CuPt-ordered InGaSb<sub>2</sub>, +2% strain applied along the [11-20] axis by DFT (PBEsol) (remark: without LO-TO splitting) → maximum zone-center phonon frequency (no LO-TO splitting) 202 1/cm
GaN, -1% strain applied along the [1-100] axis by Stillinger-Weber (force field) (remark: without LO-TO splitting) → maximum zone-center phonon frequency (no LO-TO splitting) 870 1/cm [experimental value: unstrained GaN (P63mc): highest zone-centre phonon 692 cm⁻¹ (300 K, inelastic x-ray scattering)]
cubic ZrO<sub>2</sub> in Fm-3m by DFT (PBEsol) (remark: without LO-TO splitting) → maximum zone-center phonon frequency (no LO-TO splitting) 571 1/cm [experimental value: ZrO2 (monoclinic, P21/c): highest zone-centre phonon 753 cm⁻¹ (powder, Raman spectroscopy)]
BeCdNCl in P3m1 by PET-OMAD-S (machine-learned potential) (remark: without LO-TO splitting) → maximum zone-center phonon frequency (no LO-TO splitting) 1106 1/cm
Li<sub>2</sub>Zn in P6/mmm by DFT (PBEsol) (remark: without LO-TO splitting) → maximum zone-center phonon frequency (no LO-TO splitting) 391 1/cm
SiO<sub>2</sub> in I4<sub>1</sub>/amd, -2.4% [100] uniaxial strain, lateral dimensions fixed by DFT (PBE) (remark: without LO-TO splitting) → maximum zone-center phonon frequency (no LO-TO splitting) 979 1/cm [experimental value: unstrained SiO2 (P42/mnm): highest zone-centre phonon 966.2 cm⁻¹ (Raman)]
delta-WN in P-6m2, -2.25% biaxial strain in the (0001) plane, other dimensions held by PET-OMAD-S (machine-learned potential) (remark: without LO-TO splitting) → maximum zone-center phonon frequency (no LO-TO splitting) 513 1/cm
GaAl<sub>2</sub>As<sub>3</sub> in P3m1 by DFT-LDA (remark: without LO-TO splitting) → maximum zone-center phonon frequency (no LO-TO splitting) 378 1/cm
Sn2GeSi in P-4m2, -1% biaxial strain in the (001) plane by DFT (PBEsol) (remark: without LO-TO splitting) → maximum zone-center phonon frequency (no LO-TO splitting) 331 1/cm
Mg<sub>2</sub>CuO<sub>3</sub> in P-3m1 by MACE-MPA-0 (machine-learned potential) (remark: without LO-TO splitting) → maximum zone-center phonon frequency (no LO-TO splitting) 513 1/cm
ScSe in Fm-3m, lattice parameters set to ScS values by DFT (PBEsol) (remark: without LO-TO splitting) → maximum zone-center phonon frequency (no LO-TO splitting) 324 1/cm
Zn<sub>2</sub>SnGeO<sub>6</sub> in R3 by rigid-ion Morse (force field) (remark: without LO-TO splitting) → maximum zone-center phonon frequency (no LO-TO splitting) 809 1/cm
Sn<sub>2</sub>SSe, two-dimensional structure by PET-OMat-S (machine-learned potential) (remark: without LO-TO splitting) → maximum zone-center phonon frequency (no LO-TO splitting) 266 1/cm
GaAlBi2 in Pmc21 by MACE-MPA-0 (machine-learned potential) (remark: without LO-TO splitting) → maximum zone-center phonon frequency (no LO-TO splitting) 248 1/cm
KAg<sub>2</sub>PS<sub>4</sub> in I-42m, under an applied pressure of 4 GPa by DFT (PBEsol) (remark: without LO-TO splitting) → maximum zone-center phonon frequency (no LO-TO splitting) 543 1/cm
WFe<sub>2</sub>B<sub>3</sub> in C2/m by SevenNet-l3i5 (machine-learned potential) (remark: without LO-TO splitting) → maximum zone-center phonon frequency (no LO-TO splitting) 723 1/cm
TlSr<sub>2</sub>AsCl<sub>2</sub> in P-6m2 by DFT (PBEsol) (remark: without LO-TO splitting) → maximum zone-center phonon frequency (no LO-TO splitting) 194 1/cm
As<sub>2</sub>GaAlN<sub>4</sub> in P3m1 by DFT (PBE) (remark: without LO-TO splitting) → maximum zone-center phonon frequency (no LO-TO splitting) 810 1/cm
NbMoN<sub>2</sub> in P-3m1 by PET-MAD-S 1.6 (machine-learned potential) (remark: without LO-TO splitting) → maximum zone-center phonon frequency (no LO-TO splitting) 560 1/cm
AgCuCl<sub>2</sub> in P3m1, under an applied pressure of 6 GPa by PBEsol+D3(BJ) (remark: doubtful: it relaxed to a cell whose proportions differ from the given one's by over 8%; without LO-TO splitting) → maximum zone-center phonon frequency (no LO-TO splitting) 381 1/cm
CaMgTa<sub>2</sub>N<sub>4</sub> in I-4m2 by PET-OMat-S (machine-learned potential) (remark: without LO-TO splitting) → maximum zone-center phonon frequency (no LO-TO splitting) 677 1/cm
K<sub>2</sub>TaNbO<sub>6</sub> in P4/mmm, (110) in-plane biaxial strain of +1% by DFT (PBE) (remark: without LO-TO splitting) → maximum zone-center phonon frequency (no LO-TO splitting) 755 1/cm
rock-salt CaTe in Fm-3m by DFT (PBEsol) (remark: without LO-TO splitting) → maximum zone-center phonon frequency (no LO-TO splitting) 162 1/cm
MoS2, sheet by DFT (PBE) (remark: without LO-TO splitting) → maximum zone-center phonon frequency (no LO-TO splitting) 457 1/cm